BeAl2Te3Se in P1, under uniaxial strain of +1.5% in the [100] direction by r²SCAN → energy difference ΔE with respect to the unstrained lattice 0.856 meV atom⁻¹, axial stress under uniaxial loading (tensile positive) 0.674 GPa
MgZnSn2As4 in I-4 by PET-OMAD-S (machine-learned potential) → formation energy -0.2 eV/atom
YGaAl2N4 in P-42m, lattice parameters set to InGaAl2N4 values by AM05 → directionally averaged hole effective mass (harmonic mean) 1.905 m0
SrCa3Ga2 in P4mm by r²SCAN → formation energy -0.3 eV/atom
BaPdAs2 in Cmcm by r²SCAN → lattice parameter a 4.711 Å, lattice constant b 17.33 Å, c 4.629 Å, ρ 6.917 g/cm³, mean nearest-neighbour (NN) spacing 2.780 Å [experimental value: a = 4.678, b = 17.33, c = 4.574 Å (X-ray diffraction, on the paper's own axes)]
Cu2SnTe3 in Imm2, biaxial ε_∥ = +1%, (010) plane by HSE12s (remark: doubtful) → computed band-gap energy 0.3 eV
ScYPtGa in Amm2 by GGA-PBEsol → formation energy -0.9 eV/atom
CsSe in P-6m2 by GGA-PBEsol (remark: without LO-TO splitting) → maximum zone-center phonon frequency (no LO-TO splitting) 241 cm⁻¹